vdW-DF2 predicts that B33 PdZr has a volume per atom of 21 Å³ per atom.
PBE gives AuIn2 in Fm-3m a volume per atom of 25 Å³ per atom. Experimentally, it has a volume of 22.91 Å³/atom (diffraction).